Simulation summary

claudetite (As2O3)
functional: PBE
average volume per atom: 19.0 Å³/atom
experiment: volume 15.41 Å³/atom (diffraction)

YSi2 (P6/mmm)
functional: LDA
average volume per atom: 18.1 Å³/atom
experiment: volume 17.53 Å³/atom (diffraction)

monoclinic AlCl3 (aluminum chloride) (C2/m)
functional: r2SCANh
average volume per atom: 23.3 Å³/atom
experiment: volume 22.09 Å³/atom (diffraction)

α-Ta2C (P-3m1)
functional: OFR2
average volume per atom: 13.7 Å³/atom
experiment: volume 13.77 Å³/atom (293 K, diffraction)

B2 AlRu
functional: optB88-vdW
average volume per atom: 13.5 Å³/atom
experiment: volume 13.39 Å³/atom (diffraction)

tetragonal Ni3P
functional: PBEsol
average volume per atom: 10.5 Å³/atom
experiment: volume 10.98 Å³/atom (diffraction)

Cr5B3 (I4/mcm)
functional: PBEsol
average volume per atom: 8.9 Å³/atom
experiment: volume 9.91 Å³/atom (diffraction)

Tl2BiP2S7 (C2/c)
functional: r2SCAN-L
average volume per atom: 26.6 Å³/atom
experiment: volume 25.30 Å³/atom (175 K, diffraction)

PrNi (Cmcm)
functional: RPBE
average volume per atom: 23.5 Å³/atom
experiment: volume 22.06 Å³/atom (diffraction)

orthorhombic In4Se3 (indium selenide) (Pnnm)
functional: revPBE
average volume per atom: 31.1 Å³/atom

SnF4 (I4/mmm)
functional: r2SCAN
average volume per atom: 13.1 Å³/atom
experiment: volume 13.01 Å³/atom (diffraction)

cubic ScN
functional: revPBE
average volume per atom: 11.7 Å³/atom
experiment: volume 11.46 Å³/atom (diffraction)

Na3VB6O13 (P212121)
functional: rev-vdW-DF2
average volume per atom: 10.7 Å³/atom
experiment: volume 10.77 Å³/atom (273 K, diffraction)

orthorhombic CsSnI3 (cesium tin iodide) (Pnma)
functional: HSE06+D3
remark: it relaxed far from the starting structure
average volume per atom: 44.2 Å³/atom
experiment: volume 43.59 Å³/atom (300 K, diffraction)

ulexite (NaCaB5O6(OH)6·5H2O)
functional: r2SCAN+rVV10, at 300 K with vibrations
average volume per atom: 8.4 Å³/atom
experiment: volume 8.61 Å³/atom (diffraction)

fluorite CdF2 (Fm-3m)
functional: AM05
average volume per atom: 13.2 Å³/atom
experiment: volume 13.03 Å³/atom (diffraction)